Simulation summary

compound & symmetry & system & expt. & functional & volume per atom [A^3/atom] \\
\hline
Mo3 N8 Ta4 W1 & #12 & (010) biaxial strain, ε = +0.75% & - & PET-OMat-S (machine-learned potential) & 11 \\
Cr2 In4 Lu5 & #55 & - & - & GGA-PBE & 24 \\
Se1 Sn3 Te2 & #164 & - & - & GGA-PBEsol & 29 \\
Ge1 Hf1 O4 & #115 & - & Ge1 Hf1 O4 (I41/a): volume 10.34 Å³/atom (diffraction) & DFT-LDA & 10 \\
cubic SrTiO3 & #221 & at 20 GPa & SrTiO3 (Pm-3m) at ambient pressure: volume 11.85 Å³/atom (diffraction) & GGA-PBEsol & 11 \\
RhNiCuAl3 & P4mm & - & - & GGA-PBEsol & 13 \\
Ga1 N3 Sc1 Y1 & #156 & - & - & DFT-LDA & 11 \\
Ag1 In2 Pt4 Zn1 & #123 & - & - & PET-OMat-S (machine-learned potential) & 17 \\
C5 Ti4 W1 & #166 & +2% [0001] uniaxial strain & - & GFN1-xTB (tight binding) & 10 \\
Ni & #225 & (111) biaxial strain, ε = +1.6% & unstrained Ni (Fm-3m): volume 10.94 Å³/atom (293 K, diffraction) & CHGNet 0.3.0 (machine-learned potential) & 11 \\
Al1 As1 Ga1 N1 & #156 & - & - & GGA-PBEsol & 16 \\
MoWO6 & P4mm & - & - & GGA-PBEsol & 14 \\
double perovskite La2NiRuO6 & - & - & volume 12.25 Å³/atom (diffraction) & PBE+U & 13 \\
Br4 Cl2 Cs2 Sn1 & #139 & - & - & AM05 & 37 \\
Ta3CN2 & C2/m & +1% uniaxial strain along [100] & - & r²SCAN & 11 \\
CsCl-type ScAg & - & - & volume 19.86 Å³/atom (diffraction) & r2SCAN+SOC & 20 \\